DFT results

wurtzite-stannite copper cadmium germanium sulfide (#31) / LAK / heat of formation: -0.59 eV atom⁻¹
CuAs2O4 (P42/mbc) / r²SCAN (remark: the highest polar mode's) / ωTO(Γ): 749 1/cm
1T-platinum disulfide / SCAN / average volume per atom: 19.9 Å3/atom [experiment: volume = 18.26 Å³/atom (diffraction)]
ε-iron monosilicide (#198) / HSE / heat of formation: -0.10 eV atom⁻¹ [experiment: formation enthalpy = -18.8 kcal/mol (293 K, aluminium solution calorimetry)]
h-terbium indate, at the r²SCAN equilibrium geometry / r2SCANh (remark: 4f levels left out) / calculated bandgap energy: 3.35 eV
antifluorite potassium selenide, using the r2SCAN-rVV10 relaxed structure / PBE0 / calculated bandgap energy: 3.74 eV
ClNa3O4W (#129) / HSE06, corrected for spin-orbit coupling / calculated minimum direct band gap: 6.28 eV
fluorite-type AuIn2 / GGA-PBEsol / heat of formation: -0.25 eV atom⁻¹ [experiment: formation enthalpy = -18 kcal/mol (298.15 K)]